{"formula": "Ag4AsISe4", "sg": "I-4", "case": "temperature: 600", "xc": "self-consistent phonons (a learned potential corrected by r²SCAN, on DFT's structure as the potential relaxed it when warm)", "dynamical stabilization temperature (SCPH, r2SCAN-corrected potential) [K]": 0.0, "SCPH anharmonicity σ at T = 600 K excluding zero-point fluctuations (interatomic potential corrected to the r2SCAN level)": 0.50}
{"formula": "ordered Cs2CdGe0.5Si0.5Te4", "sg": "Cc", "xc": "r²SCAN+rVV10", "E_form [eV/atom]": -0.76}
{"formula": "BaCd17Pb", "sg": "R3m", "xc": "linear response in r²SCAN", "electron-phonon coupling strength": 0.83}
{"formula": "GeMg4O12W2", "sg": "R-3", "case": "temperature: 300", "xc": "Boltzmann equation in PET-MAD, on a structure that the potential relaxed and DFT didn't", "MLIP-BTE ⟨κ_lat⟩ at 300 K [W m-1 K-1]": 7.15, "phonon thermal conductivity in the direction of highest conductivity at 300 K from Boltzmann transport calculations with an ML potential [W m-1 K-1]": 7.68, "smallest eigenvalue of κ_lat (ML potential, phonon BTE, T = 300 K) [W m-1 K-1]": 6.09, "κ_L,max/κ_L,min at 300 K (MLIP, BTE)": 1.26, "directionally averaged lattice thermal conductivity κ_L of the isotopically pure crystal at 300 K from the phonon BTE with an ML potential [W m-1 K-1]": 7.20, "phonon ⟨Γ/ω⟩ at 300 K (MLIP, BTE) [%]": 1.85}
{"formula": "HfMn6GaSn5", "sg": "P-6m2", "xc": "r²SCAN", "mean atomic volume [A^3/atom]": 18.0}
{"formula": "Zn3BeSe4", "sg": "P-43m", "xc": "r²SCAN+rVV10", "E_form [eV/atom]": -0.84}
{"formula": "KLuO2", "sg": "R-3m", "xc": "HSE06", "net spin moment [Bohr magnetons per atom]": 0.00}
{"formula": "CrLiTe2", "sg": "I4_1/amd", "xc": "r²SCAN", "mean atomic volume [A^3/atom]": 23.7}
{"formula": "AsGeMo", "sg": "Cm", "xc": "HSE06", "calculated band gap [eV]": 0.16}
{"formula": "CsMo3Na2O6", "sg": "P-3m1", "xc": "r²SCAN+U", "E_form [eV/atom]": -1.87}
{"formula": "CMg6ScTi2", "sg": "P-3m1", "xc": "r²SCAN", "lowest optical phonon frequency [cm^-1]": 37, "highest Γ-point phonon frequency without LO–TO splitting [cm^-1]": 619, "Sc vibrational wavenumber (in phase with its own images) [cm^-1]": 109}
{"formula": "ordered Sn0.5Ge0.5Te", "sg": "R3m", "xc": "HSE06+D3", "calculated band gap [eV]": 0.49}
{"formula": "Ag3NaS6Ti2", "sg": "P31m", "xc": "r²SCAN+rVV10", "density [g cm⁻³]": 4.49, "E_coh per atom [eV/atom]": 4.19}
{"formula": "MgAgSb", "sg": "I-4c2", "case": "(001) surface", "xc": "r²SCAN", "E_vac − E_VBM [eV]": 4.41}
{"formula": "CCaN2Nb2", "sg": "R-3m", "xc": "r²SCAN", "net spin moment [Bohr magnetons per atom]": 0.00}
{"formula": "orthorhombic GaLaO3", "experimental value": "volume 11.74 Å³/atom (diffraction)", "xc": "r²SCAN", "mean atomic volume [A^3/atom]": 11.8}
{"formula": "SbTe6Y3", "sg": "C2/m", "xc": "r²SCAN+rVV10", "static dielectric constant ε_0": 42.0}
{"formula": "Fe5Si4Ti", "sg": "R-3m", "xc": "r²SCAN", "bulk elastic modulus [GPa]": 266}
{"formula": "B7CsF11N7SiSn3", "sg": "P1", "xc": "HSEsol", "calculated E_g^dir [eV]": 5.23, "calculated band gap with SOC [eV]": 5.20, "density [g cm⁻³]": 3.29, "signed distance to the hull of all other phases (positive above) [meV per atom]": 30}
{"formula": "BaBiCdNa", "sg": "F-43m", "xc": "r²SCAN+rVV10", "E_form [eV/atom]": -0.58}
{"formula": "Al2MgS4", "sg": "Cmcm", "experimental value": "Al2MgS4 (Pnma): volume 19.10 Å³/atom (diffraction)", "xc": "r²SCAN, at 300 K with vibrations", "r2SCAN volume at 300 K including vibrational effects [A^3/atom]": 23.08}
{"formula": "AsGaSi", "sg": "P4_12_12", "xc": "r²SCANh", "mean atomic volume [A^3/atom]": 22.5}
{"formula": "MnCu3", "sg": "Pm-3m", "case": "(211) surface", "xc": "r²SCAN", "surface energy σ [J/m²]": 1.65}
{"formula": "zinc-blende GaSb", "sg": "F-43m", "case": "temperature: 300", "experimental value": "thermal conductivity 33 W/(m K) (zincblende, 298 K)", "xc": "r²SCAN+rVV10", "LTC in the direction of easiest heat flow at 300 K from the phonon Boltzmann equation at the r2SCAN level [W m-1 K-1]": 37.53, "lattice contribution to the thermal conductivity at 300 K (directional average, single isotope per element, r2SCAN + BTE) [W m-1 K-1]": 38.48, "r2SCAN+rVV10 four-phonon scattering fraction for heat-carrying modes at 300 K [%]": 22, "mean free path above which phonons carry half of the heat at 300 K (Boltzmann transport, r²SCAN) [nm]": 458.1, "lattice thermal conductivity along the a axis at 300 K from the Boltzmann transport equation with r2SCAN [W m-1 K-1]": 37.53, "component of the lattice thermal conductivity tensor along b at 300 K (DFT-r2SCAN, BTE) [W m-1 K-1]": 37.53}
{"formula": "S4TlY", "sg": "I4/mcm", "xc": "r²SCAN+rVV10", "E_form [eV/atom]": -1.15}
{"formula": "CuMoNbTe4", "sg": "Pbcm", "case": "temperature: 600, bands: hse06, carriers: holes, doping: 19", "xc": "AMSET without the carriers' screening of phonons (r²SCAN's bands fitted to HSE06's, with spin-orbit coupling)", "hole POP scattering rate at 600 K (undoped crystal) [per ps]": 14.5, "S (AMSET, p = 10¹⁹ cm⁻³, T = 600 K) [uV/K]": 363}
{"formula": "AlPtTm4", "sg": "F-43m", "xc": "r²SCAN", "r2SCAN superconducting gap anisotropy on the Fermi surface [%]": 20, "intrinsic coherence length ξ_0 from r²SCAN [nm]": 96, "intrinsic London penetration depth calculated with r²SCAN [nm]": 129, "r2SCAN-calculated λ × mean-squared phonon energy [meV²]": 81, "r2SCAN logarithmically averaged phonon energy ħω_log [meV]": 9.0}
{"formula": "Cs2Hf7O15", "sg": "C2/m", "case": "(110)-oriented surface", "xc": "r²SCAN", "surface energy σ [J/m²]": 0.88}
{"formula": "GeH2NiTb", "sg": "P6_3/mmc", "xc": "r²SCAN", "remark": "4f moments left out", "net spin moment [Bohr magnetons per atom]": 0.00}
{"formula": "ordered WAs2Te1.5Se0.5", "sg": "Pm", "case": "carriers: holes", "xc": "HSE06", "m_h* in the lightest direction (HSE06) [m_0]": 0.76, "HSE06 hole effective mass along the heaviest direction [m_0]": 0.87, "assured hole density-of-states effective mass (HSE06) [m_0]": 0.78, "valence band complexity factor N_v*K* from HSE06": 1.0, "assured HSE06 complexity factor for holes": 1.0, "smallest HSE06 direct gap between the top two valence bands near the band edge [eV]": 0.65}
{"formula": "As8Cs8KYZr3", "sg": "C2", "xc": "an independent-particle absorption spectrum (r²SCAN, shifted to HSE06's gap)", "calculated blueshift of the optical absorption onset from the electronic band gap [eV]": 0.13}
{"formula": "BeGeHf", "sg": "P-6m2", "case": "(10-11)-oriented surface", "xc": "PBEsol", "surface energy σ [J/m²]": 1.89}